Simulation summary

* In1 Ti1 Zr4 (P4/mmm): DFT (PBEsol) calculated band-gap energy 0.00 eV
* Sr2CuO3 (Immm), +2% biaxial strain in the (010) plane, other dimensions held: rMS-RPBEl average DOS within approximately ±0.2 eV of the Fermi level 0.124 states/eV per atom, energy relative to the unstrained structure 6.811 meV atom⁻¹, mean biaxial stress (tension positive) 3.842 GPa
* Cl4 La4 S3 Se1 (Pm): evGW0@PBEsol calculated band-gap energy 3.22 eV
* Cu1 Hg2 In1 Te4 (Cm), +1.2% biaxial strain parallel to (010): r2SCAN meta-GGA lattice parameter a 17.01 Å, cell length b 4.467 Å, lattice parameter c 7.905 Å, ρ_calc 6.803 g/cm^3, mean nearest-neighbour distance 2.719 Å, shortest Hg–X distance (X in the first shell) 2.784 Å
* pyrite-type SiN2, -2.4% biaxial strain parallel to (001): HSE06 hybrid DFT calculated band-gap energy 6.98 eV
* P1 Sr1 Y2 (R-3m): DFT (PBEsol) Debye temperature from elastic constants 209.0 K
* AgSnGaF6 (P312), on the lattice of NaSnGaF6: DD-RSH-CAM calculated band-gap energy 5.81 eV
* Rh2 Sn1 Ti1 (I4/mmm): WC average DOS within approximately ±0.2 eV of the Fermi level 0.574 states/eV per atom, average Fermi velocity 2.454 10⁵ m/s
* Sr2Ta2O7 (strontium pyrotantalate) (Cmcm), +1.12% shear deformation between [100] and [001]: RS-DDH calculated smallest valence-to-conduction band gap at the same k-point 5.165 eV [experiment: unstrained Sr2Ta2O7 (Cmcm): band gap 4.6 eV]
* RuCu3 (P-6m2): HSE06 hybrid DFT (remark: doubtful) average Fermi velocity 6.063 10⁵ m/s
* Cd4ZnS5 (I-4m2): MS1 (remark: doubtful: it includes the strain energy of another functional's geometry) heat of formation -0.66 eV per atom
* Cu1 Hf1 Ir2 (P4/mmm): DFT-LDA Debye temperature from elastic constants 350.6 K